{"formula": "InAl2P3", "sg": "P3m1", "case": "(11-20) face, t_film = 4.0 Å", "xc": "DFT (r2SCAN)", "electron affinity (EA) [eV]": 3.6}
{"formula": "zinc-blende AlN", "case": "(110) face, t_film = 4.7 Å", "xc": "RPBE", "calculated direct band gap [eV]": 2.008, "lab value": "AlN (F-43m): smallest direct gap 5.93 eV (film, spectroscopic ellipsometry)"}
{"formula": "B1 LiCl", "case": "(001) face, t_film = 15.4 Å", "xc": "DFT-PBE", "ionisation energy [eV]": 7.1}
{"formula": "Sc2GaN3", "sg": "I4/mmm", "xc": "DFT-PBEsol", "enthalpy of formation [eV per atom]": -1.4}
{"formula": "SnGe5N8", "sg": "Pm", "xc": "PET-OMat-S+D3(BJ) (machine-learned potential)", "Γ-point frequency of the computational cell's topmost phonon branch [cm⁻¹]": 898.1, "energy relative to the composition-weighted average of Sn3N4 and Ge3N4 in their P63/m forms [meV/atom]": 36.04}
{"formula": "CuAl5", "sg": "Cmmm", "case": "(100) surface, 3.9 Å film", "xc": "DFT-PBEsol", "mean density of states in a window of roughly ±0.2 eV centred on EF [states/eV per atom]": 0.581}
{"formula": "Mg3SSe2", "sg": "P-3m1", "case": "(10-10) surface, 13.1 Å film", "xc": "PET-OMat-S+D3(BJ) (machine-learned potential)", "surface energy per unit area [J m-2]": 1.4}
{"formula": "VSnS2Se2", "sg": "Pm", "xc": "PBE+D3(BJ)", "enthalpy of formation [eV per atom]": -0.5}